Re1 Ta3 Te2 [P4mm, No. 99] was studied in r²SCAN+rVV10, where its magnetization M equals 0.0 μ_B/atom.

Within GGA-PBE, La2 Mn1 Ni1 O6 [I4/m, No. 87] is found to have a site magnetic moment (max.) of 2.55 μB, a μ_0M_s of 0.50 T and an energetic preference for ferromagnetism over the lowest-lying alternative ordering of 20 meV per magnetic atom. Experiment gives La2 Mn1 Ni1 O6 (P21/c) a saturation moment per atom of 0.439 μB (polycrystal, 5 K, magnetization up to 5 T). Experiment gives La2 Mn1 Ni1 O6 (double perovskite) an ordered moment of 3 μB (ceramic, for Mn, neutron diffraction).

Within r²SCAN+rVV10, orthorhombic beta-LiAlO2 is found to have a density of 2.75 g/cm3, a decomposition energy (negative if stable) of 23 meV/atom and an energy of cohesion of 5.76 eV/atom. In experiments on it, the density is 2.685 g/cm³ (β, orthorhombic).

TiMo4B15 [R3m] was studied in GGA-PBE, where its formation energy per atom equals -0.4 eV/atom.

Within r²SCAN, NpRh2Al [I4/mmm] is found to have a density of 11.37 g/cm3, a decomposition energy (negative if stable) of 144 meV/atom, an energy of cohesion of 5.45 eV/atom and a density of states at the Fermi level of 0.56 per eV per atom.

Within GGA-PBE, MgZn2-type ZrRu2 is found to have a formation energy per atom of -0.4 eV/atom.

Within PBE+U, Cu3 Fe4 La1 O12 [Im-3, No. 204] is found to have an average volume per atom of 11 Å³/atom. When it is measured, the volume is 10.25 Å³/atom (300 K, diffraction).

Cl2 Li5 N1 [R-3m, No. 166] was studied in r²SCAN, where its density equals 1.84 g/cm3, its decomposition energy (negative if stable) equals 0 meV/atom and its energy of cohesion equals 3.18 eV/atom.

Mg1 Ni4 Zr1 [F-43m, No. 216] was studied in a calculation of the electrons' pair interaction (RPA screening on LDA's bands), where its screened Coulomb interaction parameter μ equals 0.20.

Within r²SCAN, Ce1 Cu1 Sn1 [P63mc, No. 186] is found to have an average volume per atom of 24 Å³/atom. In the lab, Ce1 Cu1 Sn1 (P63/mmc) shows a volume of 23.84 Å³/atom (diffraction).

Bi2Th3O7Se2 [P-3m1] was studied in r²SCAN+rVV10, where its average volume per atom equals 18 Å³/atom.

Within r²SCAN, BaAl2O(BO3)2 [C2] is found to have a magnetization M of 0.0 μ_B/atom.

Within r²SCAN, Li1 Ni1 O2 [P-1, No. 2] is found to have a density of 4.98 g/cm3, a decomposition energy (negative if stable) of 44 meV/atom, an energy of cohesion of 4.49 eV/atom and a density of states at the Fermi level of 0.06 per eV per atom. Measurements on Li1 Ni1 O2 (R-3m) find a density of 4.8 g/cm³.

Within r²SCAN, Sr3Ag2Zn4Ga6 [I4/mmm] is found to have a decomposition energy (negative if stable) of 16 meV/atom and a density of states at the Fermi level of 0.38 per eV per atom.

Al4 Ir1 Si2 Sr1 [P4/mmm, No. 123] was studied in GGA-PBE, where its theoretical band gap equals 0.0 eV.

Na1 Nb1 Se2 [P63/mmc, No. 194] was studied in HSE, where its theoretical minimum vertical gap between the valence and conduction bands equals 1.52 eV.